Computed values

anatase (TiO2), (110) surface plane, slab thickness = 5.3 Å / HSE06 hybrid DFT / E_vac − E_VBM: 8.21 eV [experimental value: TiO2 (anatase, I41/amd): ionisation energy = 7.3 eV (valence band maximum relative to vacuum)]
chalcopyrite InCuSe2 (110) (I-42d, tetragonal), slab thickness = 4.1 Å / GGA-PBEsol / E_vac − E_VBM: 5.32 eV [experimental value: InCuSe2 (I-42d): ionisation energy = 5.65 eV (single crystal, (011) face, photoelectron spectroscopy)]